According to DFT (r2SCAN), AlSb (P4/mmm) (on the lattice of GaSb) has an average nearest-neighbour interatomic distance of 2.686 Å and a mean distance d_avg of the 6 nearest atoms from the Al site of 2.883 Å.
At the DFT (PBEsol) level, antifluorite Li₂S (Fm-3m, No. 225) (-2% equibiaxial strain in (001)) shows a frequency of the lowest Γ-point optical mode (negative values denote imaginary frequencies) of 351.8 cm^-1, a direction-averaged optical dielectric constant of 3.991, a polarization-averaged long-wavelength refractive index of 1.998 and a linear birefringence (e-ray index minus o-ray index) of 0.006.
At the DFT (PBE) level, Cr₃Fe₃C (Fd-3m, No. 227) shows a maximum site-projected spin moment of 0.930 μ_B.
At the DFT (r2SCAN) level, ordered Zr₀.₅Ti₀.₅VSi₂ (Pmm2, No. 25) shows an average volume per atom of 15.0 A^3/atom.
According to DFT (PBEsol), HfMoP2 (Imm2) has an average volume per atom of 15.7 A^3/atom.
According to DFT (PBEsol), hexagonal close-packed Y has an average DOS within approximately ±0.2 eV of the Fermi level of 1.947 states/eV per atom, a ħω_p (directional average) of 4.147 eV, an intraband plasma energy for polarisation parallel to the basal plane of 3.488 eV, a free-carrier plasma energy in the c direction of 5.221 eV, a direction-averaged ρλ of 9.829 10⁻¹⁶ Ω m² and a basal-plane resistivity scaling figure of merit (ρ0λ) of 13.97 10⁻¹⁶ Ω m².
At the DFT (PBEsol) level, HfMoO₅ (C2/m, No. 12) ([100] axis strained uniaxially by -1.6%) shows an E_strain of 2.179 meV per atom.
According to MACE-MPA-0 (machine-learned potential), Ru₆Rh₇Co (P3m1, No. 156) (-1% equibiaxial strain in (0001)) has an E_strain of 5.890 meV per atom and a mean in-plane normal stress in the tension-positive convention of -7.018 GPa.
According to HSE06@PBE, ZrSSe (P-3m1, No. 164) has a computed direct gap Eg,dir of 2.200 eV.
At the DFT (LDA) level, CsTlSnF₆ (P3m1, No. 156) (remark: doubtful: it relaxed to a cell whose proportions differ from the given one's by over 8%) shows an electron band mass of 0.91 m0.
According to DFT (PBEsol), ordered Os₂Al₀.₅Ga₀.₅O₄ (F-43m, No. 216) has a density ρ of 10.62 g/cm3, an average nearest-neighbour interatomic distance of 1.929 Å, a lattice parameter along the a axis of 8.511 Å and a mean distance d_avg of the 6 nearest atoms from the Os site of 2.117 Å.
According to MACE-MPA-0+D3(BJ) (machine-learned potential), NbN (I41md) has a polycrystalline shear modulus in the Voigt-Reuss-Hill approximation of 179.2 GPa, an isotropic Young's modulus in the Voigt–Reuss–Hill (VRH) scheme of 467.6 GPa, an elastic constant C11 of 702.4 GPa, an elastic constant C12 of 265.6 GPa, an elastic constant C13 of 253.3 GPa and an elastic constant C33 of 644.3 GPa. In the lab, NbN (hexagonal epsilon-NbN, P63/mmc) shows a shear modulus of 200.5 GPa (ceramic, 300 K, ultrasonic interferometry). In the lab, NbN (hexagonal) shows a Young's modulus of 480 GPa.
According to DFT (PBEsol), Sn3Si (P3m1) (-1.5% uniaxial strain along [0001]) has an average volume per atom of 30.5 A^3/atom.
According to DFT (PBEsol), body-centered cubic Nb has an average volume per atom of 17.7 A^3/atom. When Nb (Im-3m) is measured, the volume is 18.07 Å³/atom (diffraction).
According to DFT (PBEsol), ordered CdS₀.₂₅Se₀.₂₅Te₀.₅ (P3m1, No. 156) ([0001] axis strained uniaxially by +2%) has an E_strain of 1.918 meV per atom and a uniaxial stress (+ tensile, − compressive) of 1.075 GPa.
At the PET-MAD-S 1.6 (machine-learned potential) level, PbSnSeTe (P4/mmm, No. 123) shows a heat of formation of -0.43 eV per atom.
According to HSE06@PBE, LiAlH4 (P-43m) (-0.75% biaxial strain in the (110) plane) has a computed direct gap Eg,dir of 6.517 eV.
At the DFT (PBE) level, ordered Mg₀.₅Zn₀.₅S₀.₇₅Se₀.₂₅ (Pm, No. 6) shows a density ρ of 3.275 g/cm3, an average nearest-neighbour interatomic distance of 2.412 Å, a lattice parameter along the a axis of 6.528 Å, a lattice constant b of 3.987 Å, a lattice parameter c of 6.906 Å and a β (conventional cell) of 90.03 deg.
At the DFT (PBE) level, V2W3N5 (P-6m2) (+1.2% uniaxial strain along [0001]) shows a mean transverse strain ε_trans of -0.264 %.
According to PBE+D3(BJ), AgAlS₂ (P3m1, No. 156) ([1-100] axis strained uniaxially by -1%) has a computed VBM–CBM gap of 1.72 eV. In experiments on unstrained AgAlS2 (chalcopyrite, I-42d), the band gap is 3.13 eV.
According to optB88-vdW, HfTiO4 (P-4m2) (on the lattice of HfZrO4) has a frequency of the lowest Γ-point optical mode (negative values denote imaginary frequencies) of -167.4 cm^-1.
According to DFT (r2SCAN), Mn3Co2NiSi6 (Cmmm) (remark: doubtful) has an average volume per atom of 13.1 A^3/atom.
At the r2SCAN+rVV10 level, NaGaS₂ (P-6m2, No. 187) (constrained to the InGaS₂ lattice) shows an average DOS within approximately ±0.2 eV of the Fermi level of 0.628 states/eV per atom.
At the DFT (PBEsol) level, PbZrO₃ (I4/m, No. 87) shows a heat of formation of -2.50 eV per atom.
According to DFT (PBEsol), ordered TiSi₀.₅Ge₀.₅ (Pmmm, No. 47) (+1.5% equibiaxial strain in (001)) has a lattice parameter along the a axis of 3.685 Å, a lattice constant b of 3.828 Å, a lattice parameter c of 4.262 Å, a density ρ of 5.426 g/cm3, an average nearest-neighbour interatomic distance of 2.657 Å and a smallest first-neighbour distance of silicon of 2.657 Å.
According to DFT (PBE), VNbN₂ (P3m1, No. 156) (at 1.5 GPa) has a lattice parameter along the a axis of 3.097 Å, a lattice parameter c of 5.724 Å, a density ρ of 6.003 g/cm3, an average nearest-neighbour interatomic distance of 1.904 Å, a smallest first-neighbour distance of niobium of 2.015 Å and a maximum first-shell bond length around niobium of 2.118 Å.
At the DFT (PBEsol) level, YScAlN₃ (Imm2, No. 44) (+1.2% equibiaxial strain in (001)) shows a computed direct gap Eg,dir of 1.133 eV.
At the DFT (PBE) level, TaWTe8 (P422) (-1.5% uniaxial strain along [001]) shows a computed VBM–CBM gap of 0.00 eV.
According to hybrid DFT (HSE06), ordered Ba₀.₅Sr₀.₅Hf₀.₅Ti₀.₅O₃ (P4/mmm, No. 123) (remark: doubtful: it includes the strain energy of another functional's geometry) has a total-energy difference E − E(ordered P42/mmc) of -4.685 meV per atom.
At the DFT (r2SCAN) level, MnZn (Pm-3m, No. 221) shows an average DOS within approximately ±0.2 eV of the Fermi level of 0.485 states/eV per atom, a Fermi-surface average of vF of 6.333 10⁵ m/s, a spin polarisation near the Fermi level of -40.50 % and a maximum site-projected spin moment of 3.734 μ_B. In experiments on Mn0.50Zn0.50 (alloy, β1, CsCl type, Pm-3m), the ordered moment is 3.4 μB (for Mn, canted, total Mn moment, neutron diffraction).
At the DFT (PBEsol) level, BaSrIrO₄ (I4mm, No. 107) (-2.4% equibiaxial strain in (001)) shows an average volume per atom of 13.7 A^3/atom.
At the GFN1-xTB (tight binding) level, ordered Sn₀.₁Si₀.₉ (R3m, No. 160) (constrained to the GeSi₉ lattice) (remark: doubtful: so small a gap may close between the k-points) shows a computed VBM–CBM gap of 0.10 eV.